DFT results

compound	space group	case	theory	remark	result	lab value
L12 Ni3Mn	-	-	GGA-PBEsol	-	elastic stiffness coefficient c44 150.8 GPa; largest single-site spin moment (m_max) 2.969 Bohr magnetons; Voigt-Reuss-Hill Poisson ratio ν_VRH 0.275; speed of sound (longitudinal, polycrystalline) 6.284 km s⁻¹; polycrystalline shear wave velocity 3.499 km s⁻¹; Debye temperature from elastic wave velocities 525.5 K	ordered moment = 3.2 μB (for Mn, ordered alloy)
rhombohedral Ga3Al2SbAs4	R3m, rhombohedral	-	MACE-MPA-0 (machine-learned potential)	-	lowest zone-centre optic mode frequency (negative when imaginary) 37.73 cm-1	-
rock-salt BaSe	Fm-3m	-	PW91	-	heat of formation -2.09 eV/atom	formation enthalpy = -89 kcal/mol (298.15 K)
tetragonal BaSn2PAs	P4mm, tetragonal	-	WC	doubtful	density of states within about 0.2 eV of the Fermi energy 0.435 states/eV per atom	-
tetragonal Sr2RuNbO6	I4/m, tetragonal	-1% biaxial strain in the (001) plane	GGA-PBEsol	-	average volume per atom 12.2 Å³ per atom	-
trigonal CdCo3O4	P3m1, trigonal	-	PW91	not the ground state; doubtful	density of states within about 0.2 eV of the Fermi energy 0.767 states/eV per atom; near-EF spin polarization -91.25 %	-
orthorhombic scandium orthoniobate	Pmn2_1, orthorhombic	-	r²SCAN	-	calculated smallest valence-to-conduction band gap at the same k-point 2.913 eV	ScNbO4 (monoclinic wolframite-type, P2/c): band gap = 4.8 eV (powder, UV-vis diffuse reflectance)
SnCdSeTe	P4/mmm	-	PET-MAD-S 1.6 (machine-learned potential)	-	average volume per atom 27.7 Å³ per atom	-
L12 trinickel silicide	-	on the lattice of Ni3Ge	GGA-PBEsol	doubtful	density of states within about 0.2 eV of the Fermi energy 0.480 states/eV per atom	-
tetragonal scandium(III) phosphate	I-4, tetragonal	-	r²SCAN	doubtful	direction-averaged hole mass mh (harmonic mean) 2.066 m_e	-
orthorhombic SnGeN2	Ima2, orthorhombic	+1% biaxial strain in the (001) plane	GGA-PBEsol	-	unit-cell parameter a 5.688 Å; lattice constant b 7.775 Å; unit-cell edge length c 5.075 Å; D_calc 6.491 g/cm3; average nearest-neighbor distance 1.965 Å; smallest first-neighbour distance of tin 2.255 Å	-
monoclinic Co3Ni5Si3Ge	Pm, monoclinic	-	PET-OMat-S (machine-learned potential)	-	average volume per atom 11.1 Å³ per atom	-
MnFe3	R-3m	-0.5% biaxial strain in the (11-20) plane	GGA-PBEsol	-	unit-cell edge length c 2.388 Å; D_calc 8.549 g/cm3; average nearest-neighbor distance 2.388 Å; smallest first-neighbour distance of manganese 2.388 Å; distance from manganese to the furthest atom in its first coordination sphere 2.425 Å; out-of-plane strain ε⊥ for the (11-20) orientation 0.368 %	-
monoclinic yttrium orthoniobate	P2/c, monoclinic	started as P2/c	GGA-PBEsol	-	heat of formation -3.30 eV/atom	-
cubic FeCo3	Pm-3m, cubic	-	GGA-PBE	-	lowest zone-centre optic mode frequency (negative when imaginary) 189.4 cm-1	-
FeCoO2	P2/m	-2.25% biaxial strain in the (100) plane, other dimensions held	GGA-PBEsol	doubtful	strain energy Es 14.34 meV per atom	-